## bismuth fluoride (BiF4) (space group Cmcm)
r2SCAN+rVV10 results
formation energy per atom: -2.13 eV/atom

## platinum gallium aluminum silicide (Pt3Ga2Al3Si) (space group P3m1)
r²SCAN results
formation energy per atom: -0.80 eV/atom

## KCO2F (space group P1)
r²SCAN results
formation energy per atom: -1.93 eV/atom

## Ca3N5 (space group I4/mmm)
r²SCAN results
formation energy per atom: -0.58 eV/atom

## La2ZnSnO6 (space group P21/c)
r²SCAN results
formation energy per atom: -2.78 eV/atom

## AsTeI (space group R3m)
HSE06+D3 results
formation energy per atom: -0.10 eV/atom

## hexagonal TaB2
r²SCAN results
formation energy per atom: -0.68 eV/atom
experiment: formation enthalpy = -50.2 kcal/mol

## KGe2H (space group P63mc)
r²SCAN results
formation energy per atom: -0.16 eV/atom

## LiZnP (space group P63mc)
r2SCAN+rVV10 results
formation energy per atom: -0.61 eV/atom

## lithium magnesium tin selenide (Li2MgSnSe4) (space group I-42m)
r2SCAN+rVV10 results
formation energy per atom: -1.09 eV/atom

## VO2F (space group Pc), treated as non-magnetic
r²SCAN results
formation energy per atom: -2.64 eV/atom

## scandium magnesium gallium carbide (Sc2MgGaC) (space group P4/mmm)
r²SCAN results
formation energy per atom: -0.50 eV/atom

## rubidium lithium actinium fluoride (RbLi2AcF6) (space group Fm-3m), treated as non-magnetic
r²SCAN results
formation energy per atom: -3.63 eV/atom

## calcium niobium oxide (CaNb2O6) (space group C2/m)
PBE results
formation energy per atom: -2.87 eV/atom
experiment: CaNb2O6 (Pbcn): formation enthalpy = -3.068 eV/atom (powder, 298.15 K)

## HgIn2NbF6 (space group P-3)
r2SCAN+rVV10 results
formation energy per atom: -2.36 eV/atom

## palladium cadmium selenide (Pd5CdSe) (space group P4/mmm)
r²SCAN results
formation energy per atom: -0.32 eV/atom

## Li2CaSi (space group Pmmn)
r²SCAN results
formation energy per atom: -0.39 eV/atom

## strontium magnesium chloride (SrMg2Cl6) (space group P-31m)
r2SCANh results
formation energy per atom: -2.40 eV/atom

## thorium iron phosphide (ThFe4P12) (space group Im-3)
r²SCAN results
formation energy per atom: -0.60 eV/atom

## RaTaN2 (space group P4/nmm)
r2SCAN+rVV10 results
formation energy per atom: -1.20 eV/atom

## Nb2OsIrSn2 intermetallic (space group R3m)
LDA results
formation energy per atom: -0.27 eV/atom

## lithium niobium sulfide (Li2NbS3) (space group P-1)
r²SCAN results
formation energy per atom: -1.36 eV/atom

## KHg (space group P-1)
r²SCAN results
formation energy per atom: -0.27 eV/atom
experiment: formation enthalpy = -56.1 kJ/mol

## Ba2Bi4GeS10 (space group P42/mbc)
r2SCAN+rVV10 results
formation energy per atom: -0.96 eV/atom

## Na3SrB5O10 (space group P-1)
r2SCAN+rVV10 results
formation energy per atom: -2.64 eV/atom

## barium magnesium scandium fluoride (BaMgScF7) (space group Amm2)
r²SCAN results
formation energy per atom: -4.09 eV/atom

## RhBe3 intermetallic (space group P-3m1)
r²SCAN results
formation energy per atom: -0.47 eV/atom

## LaNi4Sn2 (space group I4/mcm)
r²SCAN results
formation energy per atom: -0.40 eV/atom

## ZrZnAl (space group Imma)
r²SCAN results
formation energy per atom: -0.52 eV/atom

## Zn2GaSbO6 (space group R3)
r²SCAN results
formation energy per atom: -1.72 eV/atom

## CuZn (space group Pnma)
r²SCAN results
formation energy per atom: -0.10 eV/atom
experiment: CuZn (β′, Pm-3m): formation enthalpy = -23.45 kJ/mol (298 K)

## Hg2SbF6 (space group C2/m)
r2SCAN+D4 results
formation energy per atom: -2.04 eV/atom